Computed values

Formula  Space group  expt.  Method  Result
La3Mg3Ni2Ag  P-62m  -  DFT (r2SCAN)  net spin moment 0.00 μB per atom
NaCl-type ytterbium(II) selenide  -  formation enthalpy = -443.9 kJ/mol (298 K)  r2SCAN+rVV10  formation energy from the elements -2.29 eV per atom
yttrium niobium nitride (YNbN2)  R-3m  -  PET-OMat, on slabs that it relaxed and DFT didn't  weighted surface energy of the Wulff shape (slabs relaxed by MLIP only) 0.90 J/m2; fraction of the equilibrium crystal shape covered by its dominant {hkl} family, from slabs relaxed only with a machine-learning potential 100 %; Wulff shape flatness (slabs relaxed with an MLIP only) 1; equilibrium morphology elongation from slabs optimized solely with a machine-learned force field 1.01; equilibrium morphology sphericity from slabs optimized solely with a machine learning force field 0.81
Ge(111) terminated with 2/3 Cl and 1/3 H under +1% strain  -  -  Ours   (LDA)  grafting reaction energy -0.344 eV per site
intermetallic RhSn  Pnma  -  DFT (PBEsol)  calculated density 10.04 g/cc; DOS at the Fermi level 0.45 per eV per atom
Ca2AlF7  C2/m  Ca2AlF7 (Pnma): volume = 12.84 Å³/atom (diffraction)  r2SCAN+rVV10  atomic volume 12.7 Å³ per atom
BaSrPt  F-43m  -  DFT (r2SCAN)  atomic volume 35.7 Å³ per atom
WO3  Pnma  WO3 (P21/c): volume = 13.24 Å³/atom (diffraction)  r2SCAN+rVV10  atomic volume 12.2 Å³ per atom